Simulation summary

r²SCAN+D4 gives Cl6CsSrTl (#149) an atomic volume of 37 Å^3/atom. DFT-LDA predicts that F2HNa3 (#164) has an atomic volume of 12 Å^3/atom. DFT (PBEsol) predicts that Ag2AlInS2Se2 (#1) has a heat of formation of -0.5 eV atom⁻¹. DFT (PBEsol) predicts that LiNSeTh (#166) has a lowest optical phonon frequency at Γ (imaginary shown as negative) of 82.52 1/cm, an ε∞ (isotropic average) of 6.857 and a zero-frequency electronic refractive index (directional average) of 2.619. HSE06+D3 predicts that AlClHgS (#156) has a calculated smallest direct gap of 2.525 eV. r2SCAN meta-GGA predicts that AuBaSn (#194) has an atomic volume of 32 Å^3/atom. PET-OMAD-S (machine-learned potential) gives IrRbS2 (#160) (on the lattice of CsIrS2) a lowest optical phonon frequency at Γ (imaginary shown as negative) of 64.57 1/cm. DFT (PBEsol) gives HgMg3Se2Te2 (#156) a lowest optical phonon frequency at Γ (imaginary shown as negative) of 22.20 1/cm. DFT (PBEsol) gives Ba3CoO6 (#12) (on the lattice of Ba3IrO6) (remark: doubtful: two programs disagree under PBEsol) a max. atomic spin moment ms of 1.565 μ_B. r2SCAN meta-GGA gives Fe2Pt (Fd-3m) an atomic volume of 13 Å^3/atom. DFT (PBEsol) predicts that Co5Ti (#189) has a transverse elastic wave velocity in the polycrystal of 3.314 km/s and a ΘD (elastic) of 497.8 K. DFT (PBEsol) gives FLi3Se (#221) a lowest optical phonon frequency at Γ (imaginary shown as negative) of 167.7 1/cm. r2SCAN meta-GGA predicts that HfMgN4TiZn (#10) has a calculated energy gap of 1.1 eV. DFT (PBEsol) gives InPd3 (#25) a mass per unit volume of 11.44 g/cc, a ⟨dNN⟩ of 2.735 angstrom, a length of lattice vector a of 3.059 angstrom, a b-axis lattice constant of 4.489 angstrom, a lattice constant c of 4.588 angstrom and an average nearest-neighbor distance at the 12-coordinate In site of 2.831 angstrom. DFT (PBEsol) predicts that PdSc2Si2 (#127) has a C33 of 200.1 GPa, a C44 of 96.95 GPa, an isotropic Poisson ratio (VRH) of 0.243, a longitudinal wave velocity of the polycrystalline aggregate of 6.818 km/s, a transverse elastic wave velocity in the polycrystal of 3.974 km/s and a ΘD (elastic) of 515.1 K. HSE06 hybrid DFT predicts that Ir2O8TaV (#71) (-0.5% biaxial strain in the (001) plane) has an atomic volume of 11 Å^3/atom. HSE06 hybrid DFT gives CdCN2 (R-3m) (+1.5% shear strain between [0001] and [11-20]) a calculated smallest direct gap of 3.674 eV, an energy difference ΔE with respect to the unstrained lattice of 0.140 meV/atom and a shear stress σs of 0.208 GPa. HSE06 hybrid DFT predicts that Al2PtRh (#139) has an average DOS within approximately ±0.2 eV of the Fermi level of 0.190 states/eV per atom and a mean magnitude of the group velocity on the Fermi surface of 11.41 10⁵ m/s. DFT (PBEsol) predicts that ordered Sr0.5Ca0.5Au (#38) (remark: without LO-TO splitting) has a highest optical phonon frequency at Γ of 164 1/cm. DFT-LDA gives ZrTiAs2 (R-3m) an atomic volume of 18 Å^3/atom. r2SCAN meta-GGA gives Nb3Ta4 (#191) (-3.6% biaxial strain in the (0001) plane, other dimensions held) (remark: without LO-TO splitting) a highest optical phonon frequency at Γ of 367 1/cm. r2SCAN meta-GGA predicts that CsN2P (#227) has an atomic volume of 14 Å^3/atom. DFT (PBEsol) gives GaAl3N3P (Amm2) (remark: without LO-TO splitting) a highest optical phonon frequency at Γ of 595 1/cm. DD-r²SCANH gives ZnV2O6 (zinc metavanadate) (#38) a calculated energy gap of 4.5 eV. In the lab, ZnV2O6 (C2/m) shows a band gap of 2.09 eV (powder, diffuse reflectance).